DFT results

- Ga4Se3S2 (No. 12): r2SCAN with the coupling to phonons γ (r2SCAN, with SOC correction if any) 6.13 mJ/(mol K²)
- Li4IrO5 (No. 87): DFT (r2SCAN) rigidity modulus 64 GPa, tensile modulus 152 GPa
- Ca3Bi2Te6 (No. 166): HSE06+D3 Γ_4ph/Γ_total of heat-carrying modes (300 K, BTE, HSE06) 9.1 %, phonon mean free path at 50% cumulative lattice thermal conductivity at 300 K (BTE, HSE06) 24.8 nm, direction-averaged LTC in the isotopically pure limit at 300 K (phonon BTE at the HSE06 level) 2.58 W/m·K
- La2CuInSe5 (No. 62): DFT (r2SCAN) K_0 69 GPa
- Sc2Co3Ga5 (No. 72), (100) facet: DFT (r2SCAN) surface energy γ 1.46 J/m2
- rock-salt CdO, (100) facet: DFT (r2SCAN) surface energy γ 0.77 J/m2; vs expt.: CdO (Fm-3m): mean surface energy = 0.5 J/m² (rough surface enthalpy from heat of dissolution of powder, heat of solution calorimetry)
- Sc4CoRu (No. 97): DFT (r2SCAN) atomic volume 19.2 Å³/atom
- Al2Ge2O7 (No. 15): hybrid DFT (HSE06) static relative permittivity 7.2
- SrGe(BO3)2 (No. 148): a photodiode's simulation (drift-diffusion, with HSE06's gap and AMSET on r2SCAN's bands) (remark: for evenly absorbed light, since the calculation absorbs none) photodiode cut-off frequency 0.17 GHz, J_sat 44.4 A/cm²
- Ta5S2 (No. 139): DFT (r2SCAN) hyperbolic window width ΔE 0.00 eV, CIELAB chroma 7, color coordinate L* 78, CIE a* -2, b* 7, minimum plasma energy over polarizations 3.14 eV
- PbO2 (No. 62): r2SCAN+rVV10, for the best-conducting or the mean polarisation threshold energy for interband transitions to give ε″ = 1 (most conductive or averaged polarisation) 0.46 eV
- Ba2Zn2Sb2O (No. 194), (11-24) facet: DFT (r2SCAN) surface energy γ 0.66 J/m2
- Zr2MoO6 (No. 2): r2SCAN+U (remark: without scattering by spins) a-axis lattice thermal conductivity κ_lat at 300 K (r2SCAN+U, phonon BTE) 23.12 W/m·K, lattice thermal conductivity along the b axis at 300 K (BTE, r2SCAN+U) 13.64 W/m·K, r²SCAN+U Boltzmann transport lattice thermal conductivity κ_lat along [001] at 300 K 17.16 W/m·K, maximum directional κ_L at 300 K from the r2SCAN+U phonon Boltzmann transport equation 23.12 W/m·K, average lattice thermal conductivity of the isotopically pure crystal at 300 K (BTE, r2SCAN+U) 18.11 W/m·K
- Sc2Zr3N4 (No. 166): DFT (r2SCAN) crystal density 5.91 g cm⁻³, cohesive energy 6.73 eV/atom, total density of states (TDOS) at E_F 0.444 per eV per atom
- NaInSi2O6 pyroxene, (110) facet: r2SCAN+rVV10 surface energy γ 1.16 J/m2
- rhombohedral LaAlO3: r2SCAN, of the electrons alone, at long wavelengths birefringence 0.012, refractive index 2.097; vs expt.: refractive index = 2 (at 1240 nm, spectroscopic ellipsometry)
- La2GaSi (No. 11): DFT (r2SCAN) crystal density 5.78 g cm⁻³, formation energy with respect to competing phases -16 meV/atom, cohesive energy 4.63 eV/atom, total density of states (TDOS) at E_F 0.46 per eV per atom
- Mg6Ir (Cmcm): DFT (r2SCAN) formation energy per atom -0.20 eV/atom
- Hf5Sn4 (No. 193): r2SCAN+rVV10, from the optical spectrum Drude plasma frequency 3.15 eV
- BaSe2S (No. 4), temperature: 900, bands: hse06, carriers: electrons, doping: 19: phonons at Γ and the response to a field (r2SCAN) static dielectric constant ε_s (AMSET input) 13.0, ħω_po 18 meV
- Na2PdO2 (No. 71): r2SCAN's bands fitted to HSE06's (with spin-orbit coupling) band gap used in the calculation (HSE06 with spin-orbit coupling) 3.24 eV
- BaFe2O4 (Cmc21): r2SCAN+U crystal density 4.77 g cm⁻³, formation energy with respect to competing phases -24 meV/atom; vs expt.: density = 4.806 g/cm³ (orthorhombic, X-ray density, XRD Rietveld refinement)
- Pt2AlO6 (No. 136): DFT (r2SCAN) K_0 253 GPa
- BaSCl (Immm): G₀W₀@r2SCAN G0W0 onset of fast impact ionisation for electrons 9.58 eV, computed G0W0 quasiparticle gap used in the ionisation rate calculation 4.67 eV, G0W0 onset energy for rapid impact ionization by hot holes 9.9 eV, G0W0 quasiparticle lifetime of electrons 15 eV above the conduction band minimum 1.06 fs